Simulation summary

- K2ScSbTe3S [Pm]: HSE calculated lowest direct bandgap 2.006 eV
- Rb₂LiIrCl₆ [I4/m]: LDA calculated lowest direct bandgap 1.338 eV
- AlBAs₂ [P4̄m2], +1% biaxial strain in the (001) plane: LDA calculated lowest direct bandgap 0.681 eV
- MgIn₂GeO₆ [R3̄], on the lattice of MgLa2GeO6: HSE calculated lowest direct bandgap 3.282 eV
- Mg2CdS2Se [Cmc21]: SCAN calculated lowest direct bandgap 2.895 eV
- Na₂CdSe₂ [P3m1], on the lattice of Na2CdS2: SOGGA calculated lowest direct bandgap 0.779 eV
- SrAl₂S₂Se₂ [Cccm], on the lattice of SrGa2S2Se2: r²SCAN calculated lowest direct bandgap 3.951 eV
- LaTaN₂O [Pmc2₁]: HSE calculated lowest direct bandgap 2.518 eV [expt.: LaTaN2O (alloy, Imma): band gap 2.0 eV (optical measurement)]
- CaBe₂PAs [I4mm], on the lattice of SrBe2PAs: GGA-PBEsol calculated lowest direct bandgap 0.723 eV
- Hg₃CdS₂Se₂ [Cmm2], on the lattice of Hg3ZnS2Se2: HSE calculated lowest direct bandgap 0.558 eV
- PdS2Cl6 [P-1], at 4 GPa: LDA calculated lowest direct bandgap 1.256 eV
- SrBi₂ZrO₆ [R3̄], on the lattice of CaBi2ZrO6: LDA calculated lowest direct bandgap 2.359 eV
- GaBNAs [P6̄m2], -1% biaxial strain in the (0001) plane: HSE06+D3 calculated lowest direct bandgap 0.670 eV, E(ε) − E(0) 5.892 meV per atom, direction-averaged in-plane stress σip (positive for tension) -5.659 GPa
- Mg₅Se₂Te₃ [I4̄m2], -1.6% uniaxial strain along [001]: HSEsol calculated lowest direct bandgap 2.972 eV
- ZnBiI [Cmcm], -1.6% uniaxial strain along [001]: HSE06+D3(BJ) calculated lowest direct bandgap 0.681 eV
- Al₂BPAs₂ [P3m1], +1% biaxial strain in the (0001) plane, other dimensions held: HSE12s calculated lowest direct bandgap 1.020 eV
- β-gallium(II) sulfide: vdW-DF-C09 calculated lowest direct bandgap 1.483 eV [expt.: smallest direct gap 2.92 eV (modulated reflectance at room temperature)]
- ZrSnSSe3 [P3m1], at 0.5 GPa: RS-DDH calculated lowest direct bandgap 1.685 eV
- CsKH₂S₂ [Pm], -2% biaxial strain in the (100) plane: HSE calculated lowest direct bandgap 4.103 eV
- GeH₃Cl (chlorogermane) [Cmc2₁], at 4.5 GPa: evGW@r2SCAN calculated lowest direct bandgap 8.098 eV
- SnSi₄ [R3̄m]: TASK calculated lowest direct bandgap 1.012 eV
- Cu₂HgSiSTe₂Se [Cm]: HSE calculated lowest direct bandgap 1.099 eV
- GaAlN2 [Pmmn], at 8 GPa: HSE calculated lowest direct bandgap 4.095 eV
- TiSnPtS6 [R3], +2.4% biaxial strain in the (0001) plane: HSE06+D3(BJ) calculated lowest direct bandgap 1.248 eV, E(ε) − E(0) 10.81 meV per atom, direction-averaged in-plane stress σip (positive for tension) 3.642 GPa